r2SCAN+rVV10 run on Al4SbAs3 in P63mc finished: formation energy = -0.49 eV per atom
DFT-r2SCAN run on CuMg2ScO4 in P-3m1 finished: formation energy = -2.75 eV per atom
DFT-HSE06 run on MgZn(NH2)2F2 in P21 finished: formation energy = -1.25 eV per atom
DFT-r2SCAN run on magnesium aluminum oxide spinel in Fd-3m finished: formation energy = -3.27 eV per atom; vs lab value: formation enthalpy -2312.9 kJ/mol (cubic, 298 K)
r2SCAN+rVV10 run on Ca3Pr4C2Br10 in C2/m finished: formation energy = -1.71 eV per atom
HSE06+D3 run on Li2GaAlTe2Se2 in Pc finished: formation energy = -0.93 eV per atom
DFT-r2SCAN run on NiPt5GaAl in P4/mmm finished: formation energy = -0.59 eV per atom
DFT-r2SCAN run on Zr3Pt2CuIn2Sb in Amm2 finished: formation energy = -0.70 eV per atom
HSEsol run on Sr8CuIn14PSe16S16 in Pm finished: formation energy = -1.12 eV per atom
DFT-r2SCAN run on LuNi3 in P-4m2 finished: formation energy = -0.36 eV per atom
r2SCAN+rVV10 run on tetraarsenic triselenide (As4Se3) in Pnma finished: formation energy = -0.08 eV per atom
r2SCAN+rVV10 run on CsPaS3 in Pm-3m finished: formation energy = -1.85 eV per atom
r2SCAN+rVV10 run on Mg7W3Mo3(OH)2N12 in P3m1 finished: formation energy = -1.25 eV per atom
DFT-HSE06 run on Ca7La16BeSn8O48 in P1 finished: formation energy = -2.88 eV per atom
r2SCAN+rVV10 run on MgCdAsCl in I212121 finished: formation energy = -0.89 eV per atom
DFT-r2SCAN run on LuTa3O9 in P21/m finished: formation energy = -3.29 eV per atom
DFT-PBEsol run on Rh2Pd5Au6Hg2Cd12 in Cmmm finished: formation energy = -0.24 eV per atom
DFT-PBEsol run on Cu5As2 in R-3m finished: formation energy = 0.08 eV per atom
r2SCAN+rVV10 run on LiTlBr4 in P21/c finished: formation energy = -0.94 eV per atom
r2SCAN+rVV10 run on Ca4GeSi in Pmc21 finished: formation energy = -0.64 eV per atom
HSE06+D3 run on CaCd2ZnTe4 in I-4 finished: formation energy = -0.71 eV per atom
DFT-r2SCAN run on Co2FeAl in P4/mmm finished: formation energy = -0.36 eV per atom; vs lab value: Co2FeAl (alloy, Pm-3m): formation enthalpy -90 kJ/mol, or -0.2332 eV/atom (298 K, high-temperature direct synthesis calorimetry)
DFT-r2SCAN run on Na2ScHf2As3S2 in I4/mmm finished: formation energy = -1.35 eV per atom
DFT-HSE06 run on lead monoxide (PbO) in R-3 finished: formation energy = -0.98 eV per atom; vs lab value: PbO (litharge, P4/nmm): formation enthalpy -219 kJ/mol (298 K)
DFT-HSE06 run on γ-calcium orthogermanate finished: formation energy = -2.65 eV per atom
r2SCAN+U+rVV10 run on Mn13Si2I24 in P-3 finished: formation energy = -0.64 eV per atom
r2SCAN+rVV10 run on Cs2NiTe2S in P1 finished: formation energy = -0.83 eV per atom
DFT-r2SCAN run on Hf4Ta2TlPbB8 in P3m1 finished: formation energy = -0.74 eV per atom
DFT-r2SCAN run on InBO2 in P-3m1 finished: formation energy = -1.88 eV per atom
DFT-HSE06 run on rhombohedral BiAlO3 in R3c finished: formation energy = -2.08 eV per atom
DFT-r2SCAN run on KNaIn2S4 in R-3m finished: formation energy = -1.12 eV per atom
DFT-r2SCAN run on titania (TiO2) in C2/m finished: formation energy = -3.27 eV per atom; vs lab value: TiO2 (phase not stated): formation enthalpy -939.7 kJ/mol, or -3.246 eV/atom (298.15 K)